Simulation summary

At the AM05 level, β-Cu2V2O7 (C2/c) (remark: not the ground state; doubtful: the run may have ended in a false, metastable or unconverged electronic or spin state) shows a maximum spin magnetic moment on a single atom of 0.001 μ_B. When Cu2V2O7 (Fdd2) is measured, the ordered moment is 0.84 μB (for Cu, 5 K, neutron powder diffraction). According to HSE06, Sb substituting for Pb (site 3 of 3) in Pb4Hf3TiO12 (Pm) (1 in 8) has a substitutional energy of 1.40 eV. According to r2SCAN+rVV10, the scandium nickel arsenide ScNi<sub>4</sub>As<sub>2</sub> (No. 136) has a N(E) within ~0.4 eV of E<sub>F</sub> of 0.698 states/eV per atom. At the HSE12s level, an ultrathin sheet of HfSTe (No. 156) (3-layer stack) shows an ionization energy of 4.98 eV. At the PET-OMat-S (machine-learned potential) level, a neutral Br interstitial in Cs2AuBr7 (I4/mmm) (30-atom cell, from the pure elements) (remark: doubtful: the cell, or its vacuum, may be too small for this result) shows an E<sub>f</sub> of 0.38 eV. At the HSE06+D3 level, an ultrathin sheet of hafnium zirconium titanium sulfide HfZrTi<sub>2</sub>S<sub>8</sub> (No. 12) (1 monolayer) shows an energy of cleavage of 0.25 J m⁻². According to vdW-DF2, a neutral Sr vacancy (V<sub>Sr</sub>) in strontium rhodium phosphide SrRh<sub>4</sub>P<sub>3</sub> (No. 123) (cell size N<sub>atoms</sub> = 32) has a N(E) within ~0.4 eV of E<sub>F</sub> of 0.397 states/eV per atom. At the HSE06 level, a Cl substitutional on F (Cl<sub>F</sub>) (next to 6 K) in francium potassium fluoride FrK<sub>2</sub>F<sub>3</sub> (No. 164) (3.7% Cl doping) shows a theoretical width of the largest electronic gap close to E<sub>F</sub> of 6.497 eV and a theoretical electronic gap between occupied and empty levels of 6.497 eV. At the HISS level, a film, in (100) orientation, of Ti<sub>5</sub>Sn intermetallic (thickness ≈ 8 Å, Zr substituted for the outermost Ti) shows a N(E) within ~0.2 eV of E<sub>F</sub> of 0.669 states/eV per atom. According to r2SCAN, L12 PtNi3 (Pm-3m) has a volume per atom of 11.9 Å³ per atom. According to r2SCAN, Sc9NbGe6 (P1) (middle pair) (remark: doubtful: the average over energy may be far from the value at the Fermi level itself, and can even change the other way) has a N(E) within ~0.4 eV of E<sub>F</sub> of 0.600 states/eV per atom. According to PET-OMat-S (machine-learned potential), the magnesium iron fluoride MgFeF<sub>4</sub> (No. 15) has an incompressibility of 81 GPa. According to r2SCAN, the (010) surface of Rh2Pd13 (P-1) (11.6 Å film) has a workfunction of 4.86 eV. According to HISS, the (001) surface of chromium aluminum telluride Cr<sub>4</sub>AlTe<sub>8</sub> (No. 216) (5.5 Å thin film) has a maximum spin magnetic moment on a single atom of 3.522 μ_B. According to HSE06, the (11-20) surface of ordered In<sub>0.75</sub>Al<sub>0.25</sub>Sb (No. 156) (4.5 Å thin film) has a γ<sub>surf</sub> of 0.34 J m⁻². At the r2SCAN level, the (10-10) surface of Sc<sub>3</sub>Rh<sub>4</sub>Zn intermetallic (No. 166) (6.4 Å thin film) shows a workfunction of 3.79 eV. At the PET-OMAD-S+D3(BJ) (machine-learned potential) level, Al2SeSTe (Cc) shows an incompressibility of 30 GPa. According to PBEsol, the (010) surface of CdCu<sub>2</sub>SiS<sub>3</sub>Se (No. 8) (3.9 Å thin film) has a theoretical bandgap energy of 1.62 eV. According to r2SCAN, a Pb substitutional on Mg (Pb<sub>Mg</sub>) in Ba<sub>2</sub>SrMg intermetallic (No. 123) (1 out of 8) has a lattice parameter a of 4.379 angstrom, a cell length c of 10.84 angstrom, a ⟨d<sub>NN</sub>⟩ (dopant site, 8-fold coordination) of 3.662 angstrom and an atomic volume change ΔΩ/Ω<sub>0</sub> of -0.279 %. According to r2SCAN, a Ba substitutional on La (Ba<sub>La</sub>) in lanthanum oxide LaO<sub>2</sub> (No. 71) (1 out of 10) has a theoretical width of the largest electronic gap close to E<sub>F</sub> of 3.493 eV and a theoretical electronic gap between occupied and empty levels of 0.000 eV. At the HSE06 level, a Mo substitutional on Nb (Mo<sub>Nb</sub>) in TiTa<sub>6</sub>Nb<sub>2</sub> intermetallic (No. 164) (1 out of 8) shows a substitutional energy of -0.33 eV. At the HLE17 level, the (100) surface of Fe<sub>4</sub>Pt<sub>2</sub>Pd<sub>3</sub> intermetallic (No. 12) (8.0 Å thin film) shows a N(E) within ~0.2 eV of E<sub>F</sub> of 0.566 states/eV per atom, a spin polarisation in the vicinity of the Fermi level of -63.59 % and a maximum spin magnetic moment on a single atom of 3.212 μ_B. At the HSE06 level, a neutral Ti vacancy (V<sub>Ti</sub>) in TiSi<sub>4</sub>C<sub>5</sub> (No. 44) (50-atom cell, chemical potentials of the pure elements) shows an E<sub>f</sub> of 7.03 eV. At the r2SCAN level, a neutral Pt-on-Nb antisite (Pt<sub>Nb</sub>) in Nb<sub>6</sub>PtAl intermetallic (No. 200) (cell size N<sub>atoms</sub> = 32) shows a mean radial displacement of the defect's first coordination shell (positive outward) of -0.010 angstrom and a maximum host-atom displacement Δr<sub>max</sub> of 0.073 angstrom.